Task: estimate the HSE06 result for triphylite (lithium iron phosphate) (using the r²SCAN-D3 relaxed structure) (remark: on the structure from r²SCAN+D3).
Answer: ion-clamped dielectric constant 2.92

Q: What does r²SCAN give for Heusler SnMnNi2?
A: The ΔE_f is -0.23 eV atom⁻¹.
As measured, SnMnNi2 (Fm-3m) has a formation enthalpy of -119 kJ/mol (give or take 0.03, by high-temperature direct reaction calorimetry).

Q: What does RPBE give for B2 RuZr?
A: The total magnetic moment per atom is 0.00 Bohr magnetons per atom.

Task: estimate the HSE06 result for BaGa4Se7 (Pc) (on the r2SCAN+rVV10 structure).
Answer: calculated band gap 2.59 eV
Experimentally, it has a band gap of 2.73 eV.

Q: What does AM05 give for cubic V4GaSe8?
A: The V spin magnetic moment m_s is 0.21 Bohr magnetons.

Q: What does revPBE give for rock-salt hafnium nitride (Fm-3m, No. 225)?
A: The shear modulus (isotropic average) is 147 GPa, the aggregate Young's modulus is 369 GPa, the Poisson's ratio (polycrystalline average) is 0.259, the second-order elastic constant C11 is 547 GPa, the second-order elastic constant C12 is 109 GPa and the second-order elastic constant C13 is 109 GPa.
Experimentally, it has a shear modulus of 202 GPa (cubic), a Young's modulus of 420 GPa (ceramic, 298 K, 5% porosity), a Poisson's ratio of 0.25 (cubic), a C11 of 679 GPa (rock salt) and a C12 of 119 GPa (rock salt).

Q: What does BEEF-vdW give for NaCl-type gadolinium arsenide (remark: in its own antiferromagnetic order)?
A: The total magnetic moment per atom is 0.00 Bohr magnetons per atom.

Task: estimate the LDA result for zinc-blende ZnTe.
Answer: longitudinal wave velocity v_l 3.90 km s⁻¹, S-wave velocity V_S 2.10 km s⁻¹ and Debye temperature T_D 231 K
Experimentally, it has a longitudinal speed of sound of 3.8 km/s (298 K) and a Debye temperature of 223 K.

Task: estimate the HSEsol result for Pt3Ta (P21/m, No. 11).
Answer: ΔE_f -0.88 eV atom⁻¹

Task: estimate the LC-ωPBE result for forsterite (magnesium orthosilicate) (at the r2SCAN geometry).
Answer: calculated band gap 12.38 eV
As measured, it has a band gap of 8.4 eV (forsterite, single crystal).

Task: estimate the HSE06 result for wurtzite cadmium sulfide.
Answer: lattice parameter a 4.173 angstrom and unit cell dimension c 6.764 angstrom
In experiments on CdS (P63mc), a = 4.137, c = 6.717 Å (wurtzite).

Task: estimate the GGA-PBE result for monoclinic chromium(III) chloride.
Answer: Cr spin magnetic moment m_s 2.66 Bohr magnetons
Experiment gives CrCl3 (hexagonal) an ordered moment of 2.7 μB (for Cr, neutron diffraction).

Q: What does GGA-PBEsol give for TlSe-type thallium indium ditelluride?
A: The lattice parameter a is 8.404 angstrom and the unit cell dimension c is 7.132 angstrom.
As measured, it has a = 8.478, c = 7.186 Å (diffraction).

Task: estimate the RPBE result for cobalt niobate (Pbcn, No. 60).
Answer: ΔE_f -2.08 eV atom⁻¹

Task: estimate the PBE+U result for garnet-type Al2Co3Si3O12.
Answer: ΔE_f -2.58 eV atom⁻¹

Q: What does revPBE give for rock-salt silver chloride (Fm-3m, No. 225)?
A: The bulk elastic modulus is 33 GPa.
In experiments on it, the bulk modulus is 46.3 GPa (230 K, derived from single-crystal elastic constants).

Q: What does RPBE give for CuBaB2O5 (C2, No. 5)?
A: The ion-clamped dielectric constant is 3.84.

Task: estimate the HSEsol result for boron suboxide (R-3m, No. 166).
Answer: calculated band gap 2.83 eV

Task: estimate the rev-vdW-DF2 result for CsCl-type AgY.
Answer: cell volume per atom 23.5 Å³ per atom
When AgY (Pm-3m) is measured, the volume is 23.70 Å³/atom (diffraction).

Task: estimate the r2SCAN+D3 result for B1 lead sulfide.
Answer: calculated band gap 0.63 eV
In the lab, PbS (Fm-3m) shows a band gap of 0.41 eV (direct).

Q: What does GGA-PBE give for DyCuGe (P63mc)?
A: The longitudinal wave velocity v_l is 4.31 km s⁻¹, the S-wave velocity V_S is 2.52 km s⁻¹ and the Debye temperature T_D is 308 K.

Task: estimate the r2SCAN+rVV10 result for NiCeC2 (Amm2, No. 38).
Answer: energy required to separate the solid into free neutral atoms 6.51 eV atom⁻¹

Q: What does optB86b-vdW give for Pb2RbCl5 (P21/c, No. 14)?
A: The cell volume per atom is 27.9 Å³ per atom.

Q: What does B3LYP give for hexagonal La2O3 (P-3m1)?
A: The cell volume per atom is 16.9 Å³ per atom.
Experiment gives La2O3 (Ia-3) a volume of 18.62 Å³/atom (diffraction).

Task: estimate the r2SCAN+rVV10 result for neodymium aluminate (R-3c, No. 167).
Answer: total (electronic + ionic) dielectric constant 22.4
Measurements on NdAlO3 (R-3c) find a static permittivity of 22.5.

Q: What does vdW-DF-cx give for Ba3GeS5 (Pnma)?
A: The ΔE_f is -1.73 eV atom⁻¹.

Q: What does LAK give for indium niobate (P2/c, No. 13)?
A: The second-order elastic constant C33 is 285 GPa, the second-order elastic constant C44 is 68.6 GPa and the second-order elastic constant C66 is 47.2 GPa.

Task: estimate the rVV10 result for K2NiF4-type distrontium ruthenate (remark: in its own antiferromagnetic order).
Answer: total magnetic moment per atom 0.00 Bohr magnetons per atom

Q: What does evGW0 give for cubic double perovskite barium magnesium tungstate (at the r2SCAN geometry)?
A: The calculated lowest direct bandgap is 5.11 eV.

Task: estimate the r2SCAN+rVV10 with independent particles and HSE06's gap, where absorption reaches 1 per μm result for tetragonal BiOBr (P4/nmm) (on the r2SCAN+rVV10 structure) (remark: by direct transitions alone, 0.76 eV above the indirect gap).
Answer: calculated optical (excitonic) gap 3.80 eV
In the lab, it shows a band gap of 2.92 eV (experimental value quoted from Springer Materials).

Q: What does r²SCAN give for bismuth zinc oxyborate (Pba2, No. 32) (remark: of the electrons alone, at long wavelengths)?
A: The n is 2.07 and the birefringence Δn is 0.0692.

Task: estimate the optB88-vdW result for zinc-blende cadmium telluride (F-43m, No. 216).
Answer: bulk elastic modulus 38 GPa
Experiment gives CdTe (F-43m) a bulk modulus of 42 GPa (zincblende, powder, high-pressure XRD).